{"formula": "ordered In2Al0.5Ga2.5As4Bi", "sg": "No. 5", "xc": "DFT-r2SCAN", "volume per atom [Å3/atom]": 26.8}
{"formula": "ZnSiO3", "sg": "No. 38", "case": "in the ZnGeO3 lattice", "xc": "DFT-PBEsol", "ΘD (elastic) [K]": 463.4}
{"formula": "TiBr2I2", "sg": "No. 65", "xc": "DFT (LDA)", "computed min. direct gap [eV]": 0.184}
{"formula": "TiSe3", "sg": "No. 63", "xc": "DFT (LDA)", "N(E) within ~0.2 eV of EF [states/eV per atom]": 0.176}
{"formula": "rutile MnF2", "experiment": "highest zone-centre phonon 476 cm⁻¹ (polarized Raman scattering at room temperature)", "xc": "DFT-PBEsol", "remark": "without LO-TO splitting", "highest phonon wavenumber at q = 0 (without LO–TO splitting) [cm-1]": 458}
{"formula": "LuCuSSe", "sg": "No. 12", "xc": "DFT-HSE06", "computed min. direct gap [eV]": 2.232}
{"formula": "Pb3WO6", "sg": "Fm-3m", "xc": "HSE03", "computed min. direct gap [eV]": 1.096}
{"formula": "CsRbNaAs", "sg": "No. 186", "case": "P = 4 GPa", "xc": "r2SCAN+D3(BJ)-ATM", "remark": "doubtful", "hole effective mass (harmonic mean over directions) [mₑ]": 3.820}
{"formula": "Nb6C5N", "sg": "P-31m", "xc": "MS2", "computed band gap [eV]": 0.00}
{"formula": "Pt5PdCo6", "sg": "No. 71", "case": "+2.4% biaxial strain parallel to (001), zero out-of-plane strain", "xc": "DFT-r2SCAN", "N(E) within ~0.4 eV of EF [states/eV per atom]": 0.836, "spin polarization near the Fermi level [%]": -62.85, "highest spin magnetic moment among all atomic sites [μB]": 2.245, "half-trace of the in-plane stress tensor (compression negative) [GPa]": 8.221}
{"formula": "Au2GeSe3", "sg": "Cmc21", "case": "-1.5% biaxial strain in the (100) plane", "xc": "r2SCAN+D3(BJ)", "longest Au bond length in the first coordination shell [Å]": 2.440, "lattice strain perpendicular to the (100) planes [%]": 2.822}
{"formula": "AgCu", "sg": "P4/mmm", "xc": "BEEF-vdW", "volume per atom [Å3/atom]": 15.5}
{"formula": "TiMoCN", "sg": "No. 160", "xc": "DFT-r2SCAN", "lattice constant a [Å]": 3.035, "c lattice constant [Å]": 15.10, "mass per unit volume [g/cm3]": 7.026, "mean NN distance [Å]": 2.124}
{"formula": "Mn2Rh3Sb", "sg": "P-3m1", "case": "+3% biaxial strain in the (0001) plane", "xc": "DFT-r2SCAN", "volume per atom [Å3/atom]": 15.6}
{"formula": "Ca3HfRh8", "sg": "No. 156", "xc": "DFT-PBEsol", "volume per atom [Å3/atom]": 16.8}
{"formula": "KMoOsO6", "sg": "No. 162", "xc": "DFT-PBEsol", "remark": "doubtful", "magnetic moment [μ_B/atom]": 0.02}
{"formula": "Ba4Se3", "sg": "No. 166", "xc": "LDA (VWN)", "N(E) within ~0.2 eV of EF [states/eV per atom]": 0.534}
{"formula": "ordered PbSe0.75Te0.25", "sg": "No. 65", "xc": "DFT-r2SCAN", "volume per atom [Å3/atom]": 30.8}
{"formula": "Cd6Au", "sg": "No. 148", "case": "in the Cd6Cu lattice", "xc": "r2SCAN-L", "N(E) within ~0.2 eV of EF [states/eV per atom]": 0.275}
{"formula": "Ca4Bi2O", "sg": "I4/mmm", "xc": "mBEEF", "volume per atom [Å3/atom]": 27.1}
{"formula": "AcCuF6", "sg": "No. 166", "xc": "DFT-HSE06", "remark": "not the ground state", "formation enthalpy [eV atom⁻¹]": -2.95}
{"formula": "Fe3Ni", "sg": "No. 71", "xc": "PBEsol+SOC", "magnetic moment [μ_B/atom]": 2.06}
{"formula": "Ni2CuIn", "sg": "No. 123", "xc": "DFT-r2SCAN", "volume per atom [Å3/atom]": 13.0}
{"formula": "ZnTe", "sg": "No. 194", "case": "NiAs-type starting geometry", "experiment": "ZnTe (F-43m): volume 28.22 Å³/atom (diffraction)", "xc": "DFT-r2SCAN", "volume per atom [Å3/atom]": 23.7}
{"formula": "InAl6Sb7", "sg": "No. 146", "xc": "SevenNet-0+D3(BJ) (machine-learned potential)", "formation enthalpy [eV atom⁻¹]": -0.09}
{"formula": "ordered Zr0.2Ti0.8Se2", "sg": "No. 164", "xc": "r2SCAN-L", "remark": "doubtful: it includes the strain energy of another functional's geometry", "formation enthalpy [eV atom⁻¹]": -1.28}
{"formula": "SbGa3Se6", "sg": "No. 11", "case": "in the SbAs3Se6 lattice", "xc": "HSE06+D3(BJ)", "computed band gap [eV]": 1.33}
{"formula": "TaNbPd6", "sg": "P-6m2", "xc": "BEEF-vdW", "N(E) within ~0.2 eV of EF [states/eV per atom]": 0.531}
{"formula": "Zn2SiO4-V", "case": "biaxial ε∥ = +3%, (001) plane", "experiment": "unstrained Zn2SiO4 (Imma): volume 9.90 Å³/atom (diffraction)", "xc": "DFT-HSE06", "volume per atom [Å3/atom]": 10.2}
{"formula": "MgGa2S4", "sg": "No. 160", "xc": "DD-RSH-CAM", "computed band gap [eV]": 1.95}
{"formula": "CoAuInSb", "sg": "No. 10", "xc": "DFT-PBEsol", "N(E) within ~0.2 eV of EF [states/eV per atom]": 0.533}
{"formula": "Bi2S3", "sg": "No. 56", "case": "biaxial ε∥ = +0.8%, (001) plane", "xc": "DFT-r2SCAN", "remark": "doubtful", "hole effective mass (harmonic mean over directions) [mₑ]": 0.563}